Sc<sub>4</sub>Os<sub>2</sub>InAl (Pmmm) | PET-OMat-S (machine-learned potential) (remark: without LO-TO splitting) | highest zone-center phonon 308 cm⁻¹
AuCuSnBi (P3m1) | PET-OMat-S (machine-learned potential) (remark: without LO-TO splitting) | highest zone-center phonon 187 cm⁻¹
LiScS<sub>2</sub> (P-6m2) | DFT-PBEsol (remark: without LO-TO splitting) | highest zone-center phonon 353 cm⁻¹
scheelite SrWO<sub>4</sub>, +1.2% uniaxial strain along [001] | DFT-PBEsol (remark: without LO-TO splitting) | highest zone-center phonon 912 cm⁻¹; vs experimental value: unstrained SrWO4 (I41/a): highest zone-centre phonon 921 cm⁻¹ (room-temperature Raman scattering)
InP, -0.5% biaxial strain in the (001) plane | Vashishta (force field) (remark: without LO-TO splitting) | highest zone-center phonon 324 cm⁻¹; vs experimental value: unstrained InP (zinc blende (B3), F-43m): highest zone-centre phonon 306.9 cm⁻¹ (confocal micro-Raman)
CuFeNi<sub>6</sub> (Cmmm) | SevenNet-0 (machine-learned potential) (remark: without LO-TO splitting) | highest zone-center phonon 274 cm⁻¹
Sc<sub>2</sub>InN<sub>3</sub> (I4/mmm), -2.25% uniaxial strain along [001] | SevenNet-0 (machine-learned potential) (remark: without LO-TO splitting) | highest zone-center phonon 563 cm⁻¹
ScNbN<sub>2</sub>Br<sub>2</sub> (P-6m2) | rev-vdW-DF2 (remark: without LO-TO splitting) | highest zone-center phonon 714 cm⁻¹
AlIn<sub>3</sub>NSb<sub>3</sub> (R3m) | DFT-PBEsol (remark: without LO-TO splitting) | highest zone-center phonon 599 cm⁻¹
WMo<sub>2</sub>Si<sub>6</sub> (C222), +2% uniaxial strain along [100] | DFT-PBEsol (remark: without LO-TO splitting) | highest zone-center phonon 424 cm⁻¹
In<sub>2</sub>PAs (P-4m2) | DFT-PBE (remark: without LO-TO splitting) | highest zone-center phonon 281 cm⁻¹
Al4SbPS3 (P-6m2) | PET-OMAD-S (machine-learned potential) (remark: without LO-TO splitting) | highest zone-center phonon 416 cm⁻¹